{"compound": "RbMnFeF6", "space_group": "No. 15", "method": "r2SCAN", "net magnetization [μ_B/atom]": 0.00}
{"compound": "FeCoPt", "space_group": "No. 107", "method": "LDA", "net magnetization [μ_B/atom]": 1.51}
{"compound": "Fe3Rh", "space_group": "No. 225", "method": "r²SCAN+rVV10", "net magnetization [μ_B/atom]": 2.38, "expt.": "Fe0.75Rh0.25 (alloy): saturation moment per atom 2.39 μB (0 K)"}
{"compound": "VMoS2Se2", "space_group": "No. 187", "system": "biaxial ε_∥ = +2.4%, (0001) plane", "method": "LDA", "net magnetization [μ_B/atom]": 0.11}
{"compound": "CaMnSSe", "space_group": "No. 8", "system": "+1.6% axial strain along [100] at fixed cross-section", "method": "PBE", "net magnetization [μ_B/atom]": 0.00}
{"compound": "ordered MnSe0.5Te0.5", "space_group": "No. 21", "method": "HSE06", "net magnetization [μ_B/atom]": 0.00}
{"compound": "half-Heusler MnNiSb", "method": "PBE", "net magnetization [μ_B/atom]": 1.33, "expt.": "saturation moment per atom 1.33 μB (C1_b half-Heusler)"}
{"compound": "Fe13Co3", "space_group": "No. 123", "method": "PBE", "net magnetization [μ_B/atom]": 2.35}
{"compound": "PrCuO2", "space_group": "R-3m", "system": "-1% uniaxial strain along [1-100]", "method": "PBE", "net magnetization [μ_B/atom]": 0.50}
{"compound": "YCo3", "space_group": "R-3m", "method": "LDA", "net magnetization [μ_B/atom]": 0.50, "expt.": "net moment 0.45 μB/atom (by vibrating-sample magnetometry, on a powder)"}
{"compound": "TiV2NbO8", "space_group": "No. 65", "system": "ε_[100] = -1.5%, uniaxial", "method": "SCAN", "net magnetization [μ_B/atom]": 0.25}
{"compound": "Fe2PbGeI2", "system": "sheet, on the lattice of Al2PbGeI2", "method": "PBE", "net magnetization [μ_B/atom]": 0.84}